Calculated properties

As measured, CsLiSO4 (Pnma) has a volume of 16.19 Å³/atom (diffraction). According to PBEsol, orthorhombic cesium lithium sulfate (No. 62) has a volume of 16 Å³/atom.
Experiment gives PdSn2 (I41/acd) a volume of 21.37 Å³/atom (diffraction). At the BEEF-vdW level, tetragonal PdSn2 (No. 142) shows a volume of 23 Å³/atom.
Measurements on EuPO4 (P21/c) find a volume of 11.73 Å³/atom (diffraction). According to PBE0, monazite europium phosphate has a volume of 12 Å³/atom.
Experimentally, Na3Sb (P63/mmc) has a volume of 29.48 Å³/atom (diffraction). According to MS2, Na3As-type sodium antimonide has a volume of 29 Å³/atom.
Experiment gives Bi12TiO20 (I23) a volume of 16.09 Å³/atom (293 K, diffraction). At the B3LYP level, sillenite-type Bi12TiO20 shows a volume of 17 Å³/atom.
At the revPBE level, scacchite (manganese(II) chloride) shows a volume of 32 Å³/atom.
Measurements on CsI (Pm-3m) find a volume of 47.62 Å³/atom (diffraction). According to LAK, B2 cesium iodide has a volume of 49 Å³/atom.
At the revPBE level, hexagonal Lu5Ge3 (No. 193) shows a volume of 24 Å³/atom.
At the PET-OMat (a learned potential that was trained on PBE), at its own relaxed structure and not DFT's level, C15 GdFe2 shows a volume of 16 Å³/atom.
In experiments on Ag5IO6 (R-3c), the volume is 13.63 Å³/atom (diffraction). According to rev-vdW-DF2, rhombohedral silver orthoperiodate (No. 167) has a volume of 14 Å³/atom.
When Ag7PbP3S12 (P21/c) is measured, the volume is 21.37 Å³/atom (293 K, diffraction). According to r²SCAN-L, Ag7PbP3S12 (P21/c) has a volume of 22 Å³/atom.
In experiments on Fe2TiO4 (Fd-3m), the volume is 11.14 Å³/atom (diffraction). At the RPBE level, orthorhombic iron orthotitanate (No. 74) shows a volume of 11 Å³/atom.